Simulation summary

Ti3O4 (Cmcm)
functional: r²SCAN
volume: 10 Å³/atom

Cs3Li2In3Br12 (Pm)
functional: r²SCAN
volume: 32 Å³/atom

3R-NbSe2 (R3m)
functional: vdW-DF-cx
volume: 21 Å³/atom
experiment: volume = 21.62 Å³/atom (diffraction)

CsCd2Se3 (P41212)
functional: r2SCAN+rVV10
volume: 32 Å³/atom